Simulation summary

DFT (r2SCAN) gives a (102)-oriented Cu₃GaS₄ surface (I4̄2m) a specific surface energy of 0.57 J/m².

DFT (r2SCAN) gives Cu₃In (P6₃/mmc) a mass density of 9.16 g cm⁻³, a decomposition energy (negative if stable) of 21 meV atom⁻¹, a cohesive energy per atom of 3.53 eV per atom and an electronic DOS g(EF) of 0.32 per eV per atom.

a learned potential, on a structure that the potential relaxed and DFT didn't gives BeF₄V (Cmcm) a mean atomic volume of the structure optimised with a machine-learned potential and not with DFT of 11.31 Å³/atom, a MLFF formation energy E_form of the MLFF-optimised structure without DFT re-optimisation of -3.218 eV per atom and a ΔE_MLIP vs. competing phases (MLIP-relaxed, not DFT-relaxed) of 33 meV atom⁻¹.

r²SCAN's bands fitted to HSE06's (with spin-orbit coupling) predicts that CoPaPb (F4̄3m) (temperature: 900, bands: hse06, carriers: holes, doping: 19) has a band gap used in the calculation (HSE06 with spin-orbit coupling) of 0.60 eV.

r²SCAN+rVV10 gives a (101)-oriented GeNbRh surface (Pnma) a work function φ of 4.26 eV.

DFT (r2SCAN) gives F₁₁Hf₂Pr (Ibam) a mass density of 5.50 g cm⁻³ and a decomposition energy (negative if stable) of 4 meV atom⁻¹.

DFT (r2SCAN) predicts that BGdO₅Si (P2₁/c) has a decomposition energy (negative if stable) of 61 meV atom⁻¹ and a cohesive energy per atom of 6.78 eV per atom.

Ziman's formula (on r²SCAN's electron-phonon coupling, with PBEsol's spin-orbit correction) predicts that Al₂PtRu (P4/mmm) (spin-orbit: if heavy) has a r2SCAN phonon-limited temperature coefficient of resistivity α at room temperature with any correction for spin-orbit coupling of 0.389 % per K.

hybrid DFT (HSE06) predicts that Ag₂As₂Si (I4̄2d) has a calculated Eg of 0.55 eV.

G0W0 with spin-orbit coupling predicts that ordered Hf₀.₅Zr₀.₅O₂ (P4̄m2) has a calculated Eg of 6.41 eV.

DFT (PBEsol) gives AlNaO₂ (P2₁/c) an optical permittivity ε_opt of 2.67, a lowest optical phonon frequency ω_opt(Γ) of 82 cm⁻¹, a wavenumber of the highest vibrational mode at the Brillouin zone center with TO–LO splitting of 915 cm⁻¹ and a Pekar factor 1/ε∞ − 1/ε_0 of 0.222.

r²SCAN+rVV10 gives K₂Se₃ (Aea2) a volume of 29.9 Å³/atom. Measurements on K2Se3 (Cmc21) find a volume of 30.89 Å³/atom (diffraction).

HSE06+D3 predicts that AlSBr (Pna21) has a calculated Eg of 4.76 eV.

DFT (r2SCAN) gives Gd₂HfO₅ (Cmcm) a magnetic moment per atom of 0.00 μB/atom.

DFT (r2SCAN) predicts that PbTe₂ (Pa3̄) has a decomposition energy (negative if stable) of 48 meV atom⁻¹.

HSE06, with r²SCAN's spin-orbit correction predicts that ordered Cd₀.₅Zn₀.₅Se₀.₅S₀.₅ (R3m) (wavelength: 405, thickness: 500, diameter: 20, bias: 1.2, gap: HSE06, bands: semilocal) has a calculated bandgap of the photodiode absorber of 2.07 eV.

hybrid DFT (HSE06) gives 2H delafossite AlCuO₂ a magnetic moment per atom of 0.00 μB/atom.

DFT (r2SCAN) gives Cl₂Cs₄F₈Mg₃ (Cmce) a magnetic moment per atom of 0.00 μB/atom.

hybrid DFT (HSE06) predicts that PtGe2P2 (P21/c) has a calculated Eg of 0.00 eV.

DFT (r2SCAN) gives Fe8Co3Au (P4/nmm) (remark: the magnetic order is undecided) a magnetic moment per atom of 2.30 μB/atom.

r²SCANh gives AcSbSe3 (P21/c) (remark: without LO-TO splitting) a highest optical phonon frequency at Γ of 235 cm⁻¹.

hybrid DFT (HSE06) gives AuInO2 (R-3m) a calculated minimum direct band gap of 2.52 eV.

TASK gives AgPSe₄Zn (I4̄) a calculated TASK band gap indirectness (E_dir − Eg) of 0.01 eV.

r²SCAN+DMFT at 600 K with a fixed double counting, paramagnetic, with an assumed rate for phonons gives CrMnSi₄ (P6₂22) (double counting: fixed, bands: r2scan, kelvin: 600) an electrical resistivity at 600 K from dynamical mean-field theory of 390 micro-ohm cm.